{"formula": "BaAl2Si2", "sg": "I4/mmm, no. 139", "measured": "BaAl2Si2 (Pnma): volume = 23.17 Å³/atom (90 K, diffraction)", "xc": "PBEsol", "V/N [Å3/atom]": 21.2}
{"formula": "FeIr7", "sg": "Fm-3m, no. 225", "case": "neutral v(Ir) (site 1 of 3), 32-atom host supercell", "xc": "PBEsol", "remark": "doubtful", "total spin moment ms of the cell [Bohr magnetons]": 0.438}
{"formula": "ordered ScP0.5As0.5", "sg": "P4/mmm, no. 123", "case": "Sn(As), 1-in-8 replacement", "xc": "r2SCAN", "a-axis lattice constant [Å]": 3.835, "unit-cell edge length c [Å]": 5.425, "average nearest-neighbor distance at the 6-coordinate dopant site [Å]": 2.799, "relative variation of the volume per atom [%]": 1.402}
{"formula": "K2GeSe3", "sg": "P-1, no. 2", "case": "Cl(Se) (site 1 of 3), 1-in-18 replacement", "xc": "r2SCAN", "total spin moment ms of the cell [Bohr magnetons]": 1, "largest on-site spin moment [Bohr magnetons]": 0.205}